TaNbAs₂O₁₀ in Amm2, no. 38
functional: HSE
min. optical phonon freq. at Γ (imag. as negative): 68.11 cm-1

Hf₃SiO₈ in Immm, no. 71
functional: GGA-PBEsol
remark: doubtful: two programs disagree under PBEsol
static dielectric constant ε_0: 37.6

Rb₃ClBr₂ in Immm, no. 71
functional: GGA-PBEsol
calculated E_g: 4.34 eV

KTlTe2 in I4/mcm
functional: PBEsol+D3(BJ)
volume per atom: 30.6 Å^3/atom

BaCaCdAg in Amm2, no. 38
functional: PET-OMAD-S (machine-learned potential)
volume per atom: 32.1 Å^3/atom

GaPSe₄ in P4̄2c, no. 112, under 0.5 GPa pressure
functional: HSE06+D3
calculated E_g: 2.42 eV

ordered WS₀.₇₅Se₁.₂₅ in P3m1, no. 156
functional: r2SCAN+rVV10+SOC
calculated E_g: 0.51 eV

ordered Cd₀.₈Zn₀.₂O in I4, no. 79
functional: r²SCAN
calculated E_g: 0.21 eV
experiment: Cd0.8Zn0.2O (alloy, Fm-3m): optical gap 2.52 eV (film, Optical gap)